Computed values

crystal  space group  system  measured  functional  V/N [Å^3/atom]
cubic lead(II) zirconate  Pm-3m, No. 221  -  PbZrO3 (Pbam): volume = 14.27 Å³/atom (100 K, diffraction)  SevenNet-l3i5 (machine-learned potential)  14.9
Ba2LaRuO6  P-1, No. 2  -  volume = 15.59 Å³/atom (diffraction)  vdW-DF-cx  15.6
In5P2As3  R3m, No. 160  -1.5% isotropic strain within the (11-20) plane  -  DFT (PBEsol)  26.6
yttrium orthoniobate  P-4m2, No. 115  -  YNbO4 (C2/c): volume = 12.36 Å³/atom (diffraction)  DFT-LDA  10.9
SiZr2SnO8  Amm2, No. 38  -  -  MACE-MPA-0 (machine-learned potential)  11.3
anatase titanium(IV) oxide  I41/amd, No. 141  +1% strain applied along the [110] axis  unstrained TiO2 (I41/amd): volume = 12.01 Å³/atom (diffraction)  GFN1-xTB (tight binding)  10.2
ScNbGe2Te2  P4mm  -  -  DFT (PBEsol)  20.2
AlBNSb  R3m, No. 160  -  -  DFT (r2SCAN)  14.9
chalcopyrite CGSe  -  +1.5% isotropic strain within the (001) plane  unstrained CuGaSe2 (I-42d): volume = 21.76 Å³/atom (293 K, diffraction)  DFT (PBE)  22.9
K3LiO2  Pn-3m, No. 224  at a pressure of 16 GPa  -  DFT (PBEsol)  14.6
ZrWC2  P4/mmm, No. 123  -  -  DFT (PBEsol)  11.3
Al3As2Sb  Pm, No. 6  -  -  DFT (r2SCAN)  24.9